DFT results

| Formula | Space group | System | Method | Remark | Result | experiment |
|---|---|---|---|---|---|---|
| (110) Ca$_{3}$Ag$_{2}$Zn surface | P4/mmm, #123 | film thickness 5.1 Å | PBEsol | - | γ$_{surf}$ 0.65 J/m² | - |
| Fe$_{3}$Ni$_{7}$ | C2/m, #12 | - | r2SCAN | - | formation enthalpy -0.11 eV atom⁻¹ | - |
| (10-10) Ti$_{2}$Ru$_{3}$Ga surface | P-3m1, #164 | film thickness 11.1 Å | rev-vdW-DF2 | doubtful: it includes the strain energy of another functional's geometry | γ$_{surf}$ 2.77 J/m² | - |
| SrS$_{2}$ | C2/c, #15 | point defect $\mathrm{N_{S}}$, 1 of 16 replaced | HSE06 | - | calculated max. energy gap near E$_{F}$ 1.762 eV; calculated HOMO-LUMO gap 1.762 eV; total spin moment m$_{s}$ of the cell 1 μB; maximum site-projected spin moment 0.473 μB | SrS2 (C2/c): band gap = 2.47 eV (nanostructure, diffuse reflectance) |
| Cs$_{3}$PSeS$_{2}$ | Cm, #8 | - | SCAN+rVV10 | doubtful: it includes the strain energy of another functional's geometry | ΔE$_{mix}$ vs. R3m Cs$_{3}$PS$_{3}$ and R3m Cs$_{3}$PSe$_{3}$ 4.362 meV per atom | - |
| IrPt$_{2}$CuAl$_{8}$ | C222, #21 | neutral point defect $\mathrm{Cu_{Pt}}$ (next to 8 Al and 2 Ir), 36-atom cell, chemical potentials of the pure elements | r2SCAN+SOC | doubtful: it includes the strain energy of another functional's geometry | formation energy 1.17 eV | - |
| VSn$_{3}$SSe$_{7}$ | Pm, #6 | isolated sheet, 2-layer | LDA | - | work function Φ 5.78 eV | - |
| PtCl₂Br₂ | P-1 | Te atom occupying a Br lattice site, 1 in every 14 substituted | rVV10 | - | total spin moment m$_{s}$ of the cell 1 μB; maximum site-projected spin moment 0.449 μB | - |
| RuRhCoAl | P3m1, #156 | - | HSE06 | - | calculated band gap E$_{g}$ 0.00 eV | - |
| Rh$_{4}$NiZn | C2/m, #12 | - | PBEsol | - | atomic volume 13.0 Å^3/atom | - |
| ordered Ta$_{3}$WSe$_{0.5}$S$_{0.5}$Te$_{7}$ | Pm, #6 | - | LDA | doubtful: it includes the strain energy of another functional's geometry | ΔE$_{mix}$ vs. R3m Ta$_{3}$WSeTe$_{7}$ and R3m Ta$_{3}$WSTe$_{7}$ -1.107 meV per atom | - |
| La$_{2}$PtPd | - | (11-20)-cut slab, roughly 8 Å in thickness, a {110} face of the cubic parent, outermost lanthanum substituted with lutetium | HSE06 | - | calculated band gap E$_{g}$ 0.00 eV | - |
| SrHOI | Pnma | (110) surface, 9.2 Å film | HISS | doubtful: it includes the strain energy of another functional's geometry | γ$_{surf}$ 0.35 J/m² | - |
| HfW2TiO8 | Cmm2 | - | PET-MAD-S 1.6 (machine-learned potential) | - | G$_{VRH}$ 96.09 GPa; E$_{VRH}$ 254.5 GPa; Poisson's ratio (Voigt–Reuss–Hill average) 0.325 | - |
| AcPtI | - | isolated sheet | PBEsol | - | IP 4.77 eV | - |
| MgIrCoAl | F-43m | (110) surface, 8.4 Å film | r2SCAN | - | electronic DOS in a window of about ±0.2 eV centered on the Fermi energy 0.409 states/eV per atom; spin polarization near E$_{F}$ -27.46 %; maximum site-projected spin moment 1.663 μB | - |
| Ti$_{3}$Fe$_{5}$RuSi$_{3}$ | Imm2, #44 | - | HISS+SOC | - | calculated band gap E$_{g}$ 2.06 eV | - |
| NiAs-type ZrTe | - | - | PBEsol | - | elastic stiffness c33 210.1 GPa; elastic stiffness c44 124.3 GPa; Poisson's ratio (Voigt–Reuss–Hill average) 0.240; isotropic aggregate V$_{P}$ 4.967 km s⁻¹; S-wave velocity of the polycrystalline material 2.904 km s⁻¹; Θ$_{D}$ (elastic) 336.4 K | - |
| (101) δ′-Ti$_{2}$N surface | I4$_{1}$/amd, #141 | film thickness 7.4 Å | LDA | - | work function Φ 2.67 eV | - |
| SrZrSb$_{2}$O$_{8}$ | Cmmm, #65 | - | r2SCAN | - | Θ$_{D}$ (elastic) 515.1 K | - |
| ordered GaP$_{0.25}$As$_{0.375}$Sb$_{0.375}$ | Pm, #6 | point defect $\mathrm{Ge_{Ga}}$ (site 1 of 8), 1 of 16 replaced | LDA | - | calculated HOMO-LUMO gap 0.000 eV | - |
| La2Co4Ge3As | P4mm | neutral As interstitial, 30-atom cell | PBEsol | - | electronic DOS in a window of about ±0.4 eV centered on the Fermi energy 0.719 states/eV per atom; spin polarization near E$_{F}$ 3.52 %; total spin moment m$_{s}$ of the cell 6.189 μB; maximum site-projected spin moment 0.716 μB | - |
| ordered Y$_{2}$GaSn$_{0.5}$Ge$_{1.5}$ | Cm, #8 | - | MACE-MPA-0 (machine-learned potential) | - | G$_{VRH}$ 33.51 GPa; E$_{VRH}$ 86.50 GPa; maximum zone-centre phonon frequency ω$_{max}$ of the modelled cell 196.8 1/cm; ΔE$_{mix}$ vs. Immm Y$_{2}$GaGe$_{2}$ and Immm Y$_{2}$GaSn$_{2}$ 14.65 meV per atom; Poisson's ratio (Voigt–Reuss–Hill average) 0.291; isotropic aggregate V$_{P}$ 4.345 km s⁻¹ | - |
| ordered BaVNiAs$_{0.5}$P$_{1.5}$ | C2, #5 | - | PET-OMat-S (machine-learned potential) | - | atomic volume 20.0 Å^3/atom | - |
| AgCuAl$_{6}$ | Fm-3m, #225 | point defect $\mathrm{Pt_{Cu}}$, 1 of 4 replaced | HSE06 | - | substitution energy E$_{sub}$ -1.92 eV | - |
| (110) ZrNiCuAl surface | F-43m, #216 | film thickness 4.3 Å | PET-OMat-S (machine-learned potential) | - | γ$_{surf}$ 1.58 J/m² | - |
| stillwellite-type PbBPO$_{5}$ | - | neutral point defect $\mathrm{V_{O}}$ (next to 1 P), 24-atom cell, chemical potentials of the pure elements | r2SCAN | - | formation energy 4.29 eV | - |
| NiS2 | - | (100) film, about 9 Å thick, with O for the outermost S | HISS | - | work function Φ 5.92 eV | - |
| MgYPdAu | F-43m, #216 | - | WC | - | electronic DOS in a window of about ±0.2 eV centered on the Fermi energy 0.580 states/eV per atom; average Fermi velocity 6.851 10⁵ m/s | - |
| (11-20) AlSnS$_{2}$ surface | R-3m, #166 | film thickness 5.2 Å | BLYP | - | work function Φ 4.84 eV | - |
| Sc$_{3}$InAl$_{2}$N$_{6}$ | P2/m, #10 | neutral point defect $\mathrm{V_{Al}}$, 24 atoms per supercell | r2SCAN | doubtful: the cell, or its vacuum, may be too small for this result | mean radial shift ⟨Δr⟩ of the defect's first neighbours (negative if inward) 0.260 Å; maximum host-atom displacement 0.737 Å | - |
| Ga3Al2As3Sb2 | Imm2 | neutral As vacancy (next to 4 Al), 30-atom cell | r2SCAN | - | calculated max. energy gap near E$_{F}$ 0.394 eV; calculated HOMO-LUMO gap 0.000 eV | - |